formula  symmetry  case  method  remark  result  experiment
GeSi₅N₈  I4̄  (110) biaxial strain, ε = +2%  GLLB-SC  doubtful  harmonic mean of the directional hole effective masses 1.481 m0  -
Ni₂CuSn  F4̄3m  -  PBEsol+SOC  -  density of states within about 0.2 eV of the Fermi energy 0.561 states/eV per atom; mean carrier speed at the Fermi energy 6.090 10⁵ m/s  -
monoclinic WO3  P21/c  -  PET-OMat-S (machine-learned potential)  doubtful  V/N 14 Å³/atom  volume 13.24 Å³/atom (diffraction)
Ga2NP  P3m1  -  PET-OMAD-S (machine-learned potential)  -  V/N 15 Å³/atom  -
Fe₂Co₂Pd  R3m  -  EAM (force field)  without LO-TO splitting  ω_max(Γ) 281 cm⁻¹  -
CsNbWO₆  Imma  (100) biaxial strain, ε = +4.5%  PET-OMat-S (machine-learned potential)  -  V/N 18 Å³/atom  -
HfSiO4  F-43m  -1% biaxial strain in the (111) plane  DFT (PBE)  without LO-TO splitting  ω_max(Γ) 1069 cm⁻¹  unstrained HfSiO4 (I41/amd): highest zone-centre phonon 1018 cm⁻¹ (Raman spectroscopy)
B2 RuAl  Pm-3m  +2% biaxial strain in the (001) plane, other dimensions held  MACE-MPA-0 (machine-learned potential)  -  elastic strain energy 14.72 meV atom⁻¹; mean in-plane stress σ_∥ (positive = tensile) 8.200 GPa  -
MoVTe₄  P6̄m2  -  optB88-vdW  -  net magnetic moment μ 0.2 Bohr magnetons per atom  -
Ru₄Ge₃Si  R3  (0001) biaxial strain, ε = +2%  DFT (PBEsol)  doubtful: the gap is so narrow that the bands may be crossed or inverted  theoretical E_g^dir 0.222 eV  -
FeCoPtNi  Pmmm  +2% biaxial (001) strain at constant perpendicular cell length  DFT (PBEsol)  -  density of states within about 0.2 eV of the Fermi energy 0.804 states/eV per atom; mean carrier speed at the Fermi energy 3.404 10⁵ m/s; degree of spin polarisation around E_F -56.80 %; maximum atom-resolved spin moment 2.961 μ_B  -
InAlS₃  P6₃/mmc  -1% axial strain in the [112̄0] direction  DFT (PBEsol)  without LO-TO splitting  ω_max(Γ) 454 cm⁻¹  -
Bi₃SbTe₆  -  nanosheet, uniaxially strained by -2.4% along a shortest lattice vector  DFT (PBE)  -  elastic strain energy 3.410 meV atom⁻¹; in-plane uniaxial stress (+ tensile, − compressive) -1.324 N/m  -
2H-tungsten(IV) selenide  -  -  HSE06@PBE  -  theoretical band-gap energy 1.4 eV  band gap 1.2 eV (2H, bulk, indirect)
W₃MoO₁₂  I4mm  (001) biaxial strain, ε = -2.4%  DFT (PBEsol)  -  elastic strain energy 22.37 meV atom⁻¹; mean in-plane stress σ_∥ (positive = tensile) -10.19 GPa  -
Al₅P₄Bi  I4̄  -  DFT (PBE)  doubtful: it includes the strain energy of another functional's geometry  formation energy per atom -0.4 eV/atom  -